First-principles data

Task: estimate the PBE result for Fe3Co (space group Cmmm) ([010] axis strained by +3%, remaining dimensions unchanged).
Answer: DOS near E_F (about ±0.2 eV) 0.665 states/eV per atom, average Fermi velocity 3.703 10⁵ m/s, DOS spin polarization near E_F -31.14 %, largest local spin magnetic moment μ_spin 2.573 μ_B and axial stress under uniaxial loading (tensile positive) 8.152 GPa

Task: estimate the PBE result for a sheet of Ge2PBr (-1.2% uniaxial strain along a shortest lattice vector).
Answer: calculated lowest direct bandgap 1.386 eV

Task: estimate the PBEsol result for CrZrHfN3 (space group P3m1).
Answer: enthalpy of formation -1.49 eV per atom

Task: estimate the SevenNet-0+D3(BJ) (machine-learned potential) result for ordered Hf0.25Zr0.75Se2 (space group I-42m).
Answer: average volume per atom 23.1 Å³ per atom

Task: estimate the SevenNet-0 (machine-learned potential) result for Re2SeMoO12 (space group P4mm).
Answer: average volume per atom 15.2 Å³ per atom

Task: estimate the MS2 result for fluorite-type PtSn2 (space group Fm-3m).
Answer: enthalpy of formation -0.53 eV per atom

Task: estimate the HSE06@PBE result for IrHf2TaO8 (space group Cmm2).
Answer: calculated band-gap energy 2.44 eV

Task: estimate the optB88-vdW result for a freestanding sheet of SnGeBi4Se8 (remark: doubtful).
Answer: work function 5.91 eV

Q: What does GW (G0W0@PBE) give for GaAl2PAs2 (space group P3m1) (+2% biaxial strain in the (0001) plane)?
A: The calculated lowest direct bandgap is 1.880 eV.

Task: estimate the PBEsol result for FeTeSe (space group Pmn21) (uniaxially strained by +0.75% along [010]).
Answer: lowest ω_opt(Γ) (< 0 if imaginary) 122.3 cm-1

Q: What does r2SCAN give for In (space group I-43d) (-1% biaxial strain in the (001) plane)?
A: The mass density is 7.250 g/cm3, the mean nearest-neighbor separation is 3.170 Å, the shortest In–neighbor distance in the first coordination shell is 3.170 Å, the longest In–neighbour distance in the first coordination sphere is 3.205 Å and the out-of-plane strain ε_⊥ for the (001) orientation is 1.147 %.
Experimentally, unstrained In (A6, I4/mmm) has a density of 7.31 g/cm³ (298 K).

Task: estimate the PW91 result for BaAl2PbO6 (space group P4/mmm).
Answer: DOS near E_F (about ±0.2 eV) 0.704 states/eV per atom

Q: What does HSE06@PBE give for HgTe (space group P3221)?
A: The calculated band-gap energy is 0.70 eV.
In experiments on HgTe (phase not stated), the band gap is 0.0 eV (zero-gap material).

Q: What does PBE give for CoAg (space group P63/mmc) (remark: doubtful: it includes the strain energy of another functional's geometry)?
A: The enthalpy of formation is 0.46 eV per atom.

Q: What does LDA give for a sheet of NiOCl (on the lattice of CrOCl)?
A: The DOS near E_F (about ±0.2 eV) is 0.773 states/eV per atom.

Task: estimate the LDA+U result for MoVP2Br2 (space group P-6m2) (with the lattice vectors of MoVP2Cl2).
Answer: DOS near E_F (about ±0.2 eV) 0.891 states/eV per atom

Task: estimate the PET-OMAD-S (machine-learned potential) result for Nb3NiZn (space group I4mm) (-1.6% uniaxial strain along [100]).
Answer: elastic strain energy 0.768 meV/atom and axial stress under uniaxial loading (tensile positive) -1.087 GPa

Task: estimate the r2SCAN result for fluorite-type PtGa2 (space group Fm-3m) (remark: without LO-TO splitting).
Answer: maximum zone-center phonon frequency (no LO-TO splitting) 169 cm-1

Q: What does r²SCAN+D3(BJ) give for ordered Mg0.5Zn0.5Cl2 (space group P-4m2) (uniaxially strained by -1% along [110])?
A: The mean transverse normal strain is 0.443 %.

Task: estimate the PBE+D4 result for wurtzite H4NF (remark: doubtful).
Answer: hole effective mass m_h* harmonically averaged over directions 7.424 m0

Task: estimate the PBEsol result for 2H delafossite CuAlO2 (+2.4% equibiaxial strain in (0001)).
Answer: lowest ω_opt(Γ) (< 0 if imaginary) 70.47 cm-1 and average ε_∞ 5.499
When unstrained CuAlO2 (R-3m) is measured, the electronic permittivity is 3.6 (single crystal, along c, refractive index from interference fringes).

Task: estimate the Tersoff (force field) result for ordered Si0.25Ge0.75 (space group P3m1) (-0.75% equibiaxial strain in (0001)).
Answer: elastic strain energy 1.507 meV/atom and average in-plane stress (tensile positive) -1.482 GPa

Task: estimate the revPBE result for α-NaS (space group P-62m) (remark: doubtful: it includes the strain energy of another functional's geometry).
Answer: enthalpy of formation -0.80 eV per atom
Experimentally, it has a formation enthalpy of -48.1 kcal/mol (298 K).

Q: What does MACE-MPA-0 (machine-learned potential) give for YGaO3 (space group R32) (R32 order with 57% unlike pairs)?
A: The energy relative to the R32 ordering with 71% unlike pairs is 8.905 meV/atom.